{"formula": "Bi1 K1 O2", "sg": "R3̄m", "case": "pressurized to 2.5 GPa", "xc": "DFT (PBEsol)", "volume [Å³ per atom]": 16.7, "experimental value": "Bi1 K1 O2 (C2/c) at ambient pressure: volume 18.92 Å³/atom (diffraction)"}
{"formula": "BaSe₂ (barium diselenide)", "sg": "I4/mmm", "xc": "DFT (PBEsol)", "remark": "doubtful: it relaxed to a cell whose proportions differ from the given one's by over 8%; without LO-TO splitting", "highest zone-center phonon [cm⁻¹]": 271}
{"formula": "HgSe (mercuric selenide)", "sg": "Fm3̄m", "case": "at the lattice parameters of PbSe", "xc": "DFT (r2SCAN)", "computed band gap [eV]": 0.00, "experimental value": "unstrained HgSe (F-43m): band gap 0.0 eV (zero-gap material)"}
{"formula": "Hf1 S4 Zr1", "case": "2D sheet, +2.4% uniaxial strain along the shortest lattice vector", "xc": "DFT (PBEsol)", "computed band gap [eV]": 1.04}
{"formula": "Pb₂ZrTiO₆ (lead zirconate titanate 50/50)", "sg": "P4mm", "xc": "DFT (PBE)", "computed band gap [eV]": 1.67}
{"formula": "PbZrO₃ (lead zirconium oxide)", "sg": "P4mm", "xc": "DFT (PBEsol)", "computed smallest direct gap [eV]": 2.526}
{"formula": "Gadox (Gd₂O₂S)", "xc": "DFT (PBEsol)", "magnetic moment [μB per atom]": 2.80}
{"formula": "Ga2 O6 Sr1 Ti1", "sg": "R32", "case": "at the lattice parameters of SrAl₂TiO₆", "xc": "DFT (r2SCAN)", "mean distance to the nearest neighbour [Å]": 1.904, "mean distance from the Ga site to its 6 nearest neighbours [Å]": 1.929}
{"formula": "N2 Ta1 W1", "sg": "Pmm2", "xc": "DFT (PBE)", "remark": "without LO-TO splitting", "highest zone-center phonon [cm⁻¹]": 585}
{"formula": "FeO", "sg": "I-4m2", "case": "at 6 GPa", "xc": "revPBE", "density of states within about 0.4 eV of the Fermi level [states/eV per atom]": 0.988, "largest spin moment on one atom [μB]": 2.554, "experimental value": "FeO (Fm-3m): ordered moment 4.03 μB (for Fe, for the composition Fe₀.₉₉O, at 8 K, by neutron diffraction, on a powder)"}
{"formula": "Al2 Ba1 Hf1 O6", "sg": "Imm2", "xc": "HSE06@PBE", "computed smallest direct gap [eV]": 5.680}
{"formula": "Cd₃P₂ (tricadmium diphosphide)", "sg": "Pn3̄m", "xc": "PBE+D3", "volume [Å³ per atom]": 24.0, "experimental value": "volume 22.25 Å³/atom (diffraction)"}
{"formula": "Si3Ge2Sn", "sg": "P3m1", "case": "-1.2% biaxial strain in the (10-10) plane", "xc": "DFT (PBE)", "density of states within about 0.2 eV of the Fermi level [states/eV per atom]": 0.083, "energy relative to the unstrained cell [meV/atom]": 2.991, "mean in-plane stress, positive in tension [GPa]": -1.708}
{"formula": "Zn2SiO4", "sg": "I4/mmm", "xc": "MACE-MPA-0 (machine-learned potential)", "remark": "without LO-TO splitting", "highest zone-center phonon [cm⁻¹]": 819}
{"formula": "Si2 Ti1 Zr1", "sg": "Pmc2₁", "case": "+1% [001] uniaxial strain", "xc": "PET-OMat-S (machine-learned potential)", "energy relative to the unstrained cell [meV/atom]": 0.806, "uniaxial stress, positive in tension [GPa]": 1.534}
{"formula": "Zn₂SnO₄ (dizinc stannate)", "sg": "Pbam", "case": "under biaxial strain of -0.5% in the (001) plane", "xc": "PET-OMAD-S (machine-learned potential)", "energy relative to the unstrained cell [meV/atom]": 0.459, "mean in-plane stress, positive in tension [GPa]": -1.265}
{"formula": "gray tin (elemental tin)", "xc": "MACE-MPA-0 (machine-learned potential)", "remark": "without LO-TO splitting", "highest zone-center phonon [cm⁻¹]": 158, "experimental value": "Sn (alpha-Sn, diamond structure, Fd-3m): highest zone-centre phonon 197 cm⁻¹ (film, Raman spectroscopy)"}
{"formula": "Ga2 S1 Se3 Tl2", "sg": "P3m1", "xc": "PBE+D3(BJ)", "bulk modulus [GPa]": 28}
{"formula": "Ba2 Nb1 O6 Ti1", "sg": "P4/mmm", "xc": "MACE-MPA-0 (machine-learned potential)", "shear modulus (Hill average) [GPa]": 87.56, "Young's modulus (Hill average) [GPa]": 221.7, "Poisson's ratio (Hill average)": 0.266, "longitudinal speed of sound in a polycrystal [km/s]": 6.679, "transverse speed of sound in a polycrystal [km/s]": 3.771, "elastic Debye temperature [K]": 520.7}
{"formula": "Ge1 O8 Si2 Zr1", "sg": "C2/m", "case": "under biaxial strain of +1.6% in the (001) plane", "xc": "GLLB-SC", "electron effective mass [electron masses]": 0.47}
{"formula": "Li1 Mg1", "sg": "P4/mmm", "xc": "vdW-DF", "remark": "doubtful: the k-mesh, or the interpolation on it, may be too coarse", "elastic constant C11 [GPa]": 35.38, "elastic constant C12 [GPa]": 17.26, "elastic constant C13 [GPa]": 19.40, "elastic constant C33 [GPa]": 27.76}
{"formula": "B₆P (boron subphosphide)", "sg": "R3̄m", "xc": "HSE06@PBE", "computed smallest direct gap [eV]": 3.483}
{"formula": "InGaN2", "sg": "P3m1", "case": "-1.5% biaxial strain in the (0001) plane", "xc": "DFT (r2SCAN)", "remark": "without LO-TO splitting", "highest zone-center phonon [cm⁻¹]": 677}
{"formula": "TaNbS5", "sg": "Pm", "xc": "PET-OMAD-S (machine-learned potential)", "lowest optical phonon at the zone centre (negative if imaginary) [cm⁻¹]": -85.76}
{"formula": "Hf1 Mn1", "sg": "P6̄m2", "xc": "DFT (PBEsol)", "remark": "not the ground state", "volume [Å³ per atom]": 17.4}
{"formula": "Ge1 Nb1 Si1 Ti1", "sg": "Pmm2", "xc": "RPBE", "remark": "doubtful: it includes the strain energy of another functional's geometry", "formation energy [eV per atom]": -0.37}
{"formula": "Bi2Sr2CaCu2O8", "sg": "I4/mmm", "case": "at 1.5 GPa", "xc": "PBE+D3(BJ)", "density of states within about 0.4 eV of the Fermi level [states/eV per atom]": 0.163}
{"formula": "SnO2", "sg": "Fd-3m", "xc": "DFT (PBEsol)", "remark": "doubtful", "hole mass (harmonic mean over directions) [m_e]": 3.098}
{"formula": "Cr1 H2 Sc1", "sg": "Pmmm", "case": "-1% [001] uniaxial strain", "xc": "DFT (PBEsol)", "lattice constant a [Å]": 2.976, "lattice constant b [Å]": 3.198, "lattice constant c [Å]": 4.190, "density [g/cm³]": 4.121, "mean distance to the nearest neighbour [Å]": 1.811, "shortest distance from H to its first shell of neighbours [Å]": 1.756}
{"formula": "S1 Se1 Zn2", "sg": "P3m1", "xc": "DFT (PBE)", "static dielectric constant": 9.9}
{"formula": "Al1 As3 Ga1 In1", "sg": "Cm", "xc": "DFT (PBE)", "remark": "doubtful: it includes the strain energy of another functional's geometry", "formation energy [eV per atom]": -0.34}
{"formula": "YB6", "sg": "Pm-3m", "xc": "DFT (r2SCAN)", "density [g/cm³]": 3.733, "mean distance to the nearest neighbour [Å]": 1.823, "lattice constant a [Å]": 4.090, "mean distance from the Y site to its 24 nearest neighbours [Å]": 3.004, "experimental value": "density 3.71 g/cm³ (nominal MB6, borothermal reduction, pycnometry), a = 4.103 Å (CaB6 type, polycrystal, prepared from elements)"}